Simulation summary

In experiments on K2SO4 (Pnma), the volume is 15.22 Å³/atom (100 K, diffraction). GGA-PBE gives K2SO4 (Cmc21) a volume of 18 Å³/atom.
r2SCAN meta-GGA gives AuVS₂ (P6₃/mmc) a heat of formation of -0.8 eV atom⁻¹.
GGA-PBEsol gives rutile-type RuO₂ a magnetic moment of 0.0 μB/atom.
DD-RSH-CAM predicts that cubic ScF₃ has a computed bandgap energy of 14.1 eV.
r2SCAN meta-GGA gives Tl2CdI2Cl2 (I4/mmm) a bulk modulus of 23 GPa.
r2SCAN meta-GGA gives Sr2Rh3Pb (R-3m) a heat of formation of -0.4 eV atom⁻¹.
r²SCAN+U predicts that CoSbF₈ (P1̄) has a computed bandgap energy of 2.7 eV.
r²SCAN+U gives NaFe₂O₃ (P2) a calculated density of 4.78 g/cc and an energy relative to competing phases of 31 meV per atom.
r²SCAN+U predicts that KMnWF₆ (R3) has a heat of formation of -2.8 eV atom⁻¹.
GLLB-SC gives PbBrCl (Pnma) a computed difference between the direct and fundamental band gaps (GLLB-SC) of 0.18 eV.
GGA-PBE gives Ce₂TiB₅ (Pmma) a heat of formation of -0.6 eV atom⁻¹.
r²SCANh gives La₂WH₆ (Fm3̄m) a magnetic moment of 0.0 μB/atom.